## CSi3O8 (space group C2)
SevenNet-l3i5+D3(BJ) (machine-learned potential) results
remark: without LO-TO splitting
highest Γ-point phonon frequency: 1142 cm⁻¹

## Ir2BaP2 (space group I4/mmm)
revPBE results
V/N: 20.5 Å³ per atom
experimental value: volume = 19.58 Å³/atom (diffraction)